Sr3SeTe2 (C2/m) was studied in vdW-DF-cx, where its V/N equals 34.2 Å³/atom. Ga2AlAs2Sb5 (R3m) was studied in DFT (LDA), where its V/N equals 28.8 Å³/atom. Within SevenNet-0 (machine-learned potential), VCr7 (Pm-3) is found to have a V/N of 12.0 Å³/atom. MgAgAs-type TiPtGe ((110) in-plane biaxial strain of -3%) was studied in optB86b-vdW, where its V/N equals 17.1 Å³/atom. TiTaMo2 (F-43m) was studied in r2SCAN+SOC, where its V/N equals 16.2 Å³/atom. Within HSE12, RuRh3Ga4 (P4/mmm) is found to have a V/N of 13.4 Å³/atom. Ba2SrNSb (P4/mmm) was studied in AM05, where its V/N equals 30.9 Å³/atom. Within DFT (LDA), NiPt3Al8 (Pm-3m) is found to have a V/N of 16.2 Å³/atom. Within SevenNet-0 (machine-learned potential), Eu2Cu2SiGe (P-6m2) is found to have a V/N of 21.4 Å³/atom. Within PET-OMAD-S (machine-learned potential), rhombohedral lanthanum gallium oxide (-3% uniaxial deformation along [0001]) is found to have a V/N of 11.8 Å³/atom. Experiment gives unstrained LaGaO3 (R-3c) a volume of 11.91 Å³/atom (diffraction). Ba2CrTaSO5 (I4mm) was studied in DFT (r2SCAN) (remark: not the ground state), where its V/N equals 14.8 Å³/atom. Within r2SCAN+SOC, Ti2CN (Pnnm) is found to have a V/N of 9.9 Å³/atom. Within PBE0, PbInFeF6 (P3m1) is found to have a V/N of 16.2 Å³/atom. Within DFT (r2SCAN), chalcopyrite copper thiogallate is found to have a V/N of 18.6 Å³/atom. Measurements on it find a volume of 18.75 Å³/atom (diffraction). Within HSEsol+SOC, BaLaTe2 (R-3m) (+2% biaxial strain in the (0001) plane) is found to have a V/N of 37.2 Å³/atom. Within SG4, NbV2C2 (R-3m) is found to have a V/N of 10.9 Å³/atom.